DFT results

| Compound | Symmetry | Case | Theory | Remark | Result | experiment |
|---|---|---|---|---|---|---|
| In3CuAg8 | P3m1, No. 156 | - | r²SCAN | - | volume 18.8 Å³/atom | - |
| BiBa2SbO6 | R-3, No. 148 | -0.5% (0001) biaxial strain | GW (G0W0 from HSE06) | - | calculated smallest direct gap 4.575 eV; median energy of the optical transitions 9.333 eV | - |
| CoAuO2 | R-3m, No. 166 | - | mBEEF | - | calculated band gap 0.44 eV | - |
| C10H22Cl4Se2Sn | C2/c | - | rVV10 | - | volume 11.4 Å³/atom | volume 11.67 Å³/atom (120 K, diffraction) |
| Heusler SnMnCu2 | - | moments at tetrahedral angles | GGA-PBEsol | - | mean distance to the nearest neighbour 2.653 Å | - |
| HfSiGe2O8 | P-1 | P-1 order with 50% unlike pairs | HSE | - | density 6.895 g/cm³; mean distance to the nearest neighbour 1.839 Å; lattice constant a 5.850 Å; lattice constant b 6.919 Å; lattice constant c 6.932 Å | - |
| VHfCN | R3m | - | rVV10 | - | density of states within about 0.2 eV of the Fermi level 0.464 states/eV per atom; mean Fermi velocity 3.880 10⁵ m/s | - |
| AlCu5Co2 | R-3m, No. 166 | uniaxial strain ∥ [0001]: -0.75% | r²SCAN | - | density of states within about 0.2 eV of the Fermi level 0.457 states/eV per atom; spin polarisation near the Fermi level -37.36 %; largest spin moment on one atom 1.926 μB | - |
| AuFe4Tb | F-43m, No. 216 | - | PBEsol+DMFT | - | largest lasting moment of a d shell in the paramagnet 1.796 μB; largest instantaneous moment of a d shell 2.353 μB; mass enhancement of the quasiparticles 4.278 | - |
| Ca3Ga3Sn2VO14 | P321 | - | GGA-PBEsol | - | median energy of the optical transitions 6.365 eV | - |
| PdPt6Fe5 | Cmmm, No. 65 | spins antiparallel between neighbouring (100) planes | GAM | doubtful: it includes the strain energy of another functional's geometry | energy relative to the ferromagnetic start 271.3 meV per Fe atom | - |
| CuLi2PS4 | I-42m, No. 121 | - | MACE-MPA-0 (machine-learned potential) | - | elastic constant C44 14.54 GPa; Poisson's ratio (Hill average) 0.314; longitudinal speed of sound in a polycrystal 4.921 km/s; transverse speed of sound in a polycrystal 2.561 km/s; elastic Debye temperature 320.7 K | - |